In the lab, Y5Pb3 (P63/mcm) shows a formation enthalpy of -519 kJ/mol (give or take 0.037, by direct synthesis calorimetry). Calculations on Y<sub>5</sub>Pb<sub>3</sub> intermetallic (space group P6<sub>3</sub>/mcm) with PBE0 yield an E<sub>f</sub> of -0.75 eV per atom.